* cesium tetrabromogallate in Pnma: HSE12 calculated energy band gap 5.1 eV
* CoPt4Cu5 in P-1, (100) surface, 8.5 Å film: r²SCAN calculated energy band gap 0.0 eV
* PVS4 in C2/m, sheet, 2 layers: HSE06+D3(BJ) (remark: doubtful) calculated energy band gap 0.9 eV
* calcium lanthanum cobalt germanide CaLaCo4Ge4 in P4/mmm, (101) surface plane, 7.4 Å thin film: PBEsol calculated energy band gap 0.0 eV
* YMn2GeSi, (100)-oriented film, ca. 8 Å thick: HSE03 calculated energy band gap 0.0 eV
* hafnium zirconium niobium nitride HfZr2NbN4 in P4/mmm: HSE03 calculated energy band gap 0.0 eV
* La8PtAu2 in C2/m, (110) surface, 5.0 Å film: HSE12s calculated energy band gap 0.0 eV
* Ba-Fe-Cu-Ga compound BaFeCuGa5 in C2/m: PBEsol+DMFT calculated energy band gap 0.0 eV
* Na2SeS in P63mc: LDA calculated energy band gap 0.6 eV
* Ti-Co-Cu compound Ti4Co5Cu in P4/mmm: HSEsol calculated energy band gap 0.0 eV
* (110)-oriented ordered InP0.5Sb0.5 surface in Amm2, 9.1 Å thin film: HSE06 calculated energy band gap 0.0 eV
* Fe-Al-Ga compound Fe9AlGa2 in P-3m1: HSE06 calculated energy band gap 0.0 eV
* CoGeTe in Pbca, (001) surface, 11.0 Å film: HSE06 calculated energy band gap 0.9 eV [experiment: bulk CoGeTe (orthorhombic, Pbca): band gap 0.6 eV (approximate)]
* Nb-Mo compound NbMo6 in R-3: HSE06 calculated energy band gap 0.0 eV
* (100)-oriented alpha-vanadium(V) oxide surface in Pmmn, 5.3 Å thin film: HISS calculated energy band gap 4.7 eV [experiment: bulk V2O5 (orthorhombic alpha-V2O5, Pmmn): optical gap 2.47 eV (powder, UV-Vis absorption)]
* (0001)-oriented ordered W0.6Mo0.4 surface in R-3m, 4.5 Å thin film: r²SCAN calculated energy band gap 0.0 eV